First-principles data

bismuth bromide BiBr3 (P21/c) by r2SCAN, of the electrons alone, at long wavelengths → birefringence Δn 0.388, refractive index (RI) 2.229
Tl2In (I4/mmm) by DFT (r2SCAN) → ω_log (r2SCAN) 3.5 meV, r2SCAN London penetration depth λ_L in the clean limit 42 nm, r2SCAN superconducting coherence length in the clean limit 162 nm, r2SCAN superconducting gap anisotropy on the Fermi surface 40 %, electron–phonon coupling constant times mean square phonon energy in r2SCAN 32 meV²
silver zinc indium selenide AgZn2InSe4 (I-42m) by DFT (r2SCAN) → net magnetic moment μ 0.0 Bohr magnetons per atom
TiLi2TeO6 (R3) by hybrid DFT (HSE06) → calculated minimum vertical gap between the valence and conduction bands 4.53 eV [lab value: TiLi2TeO6 (Pnn2): band gap = 3.67 eV]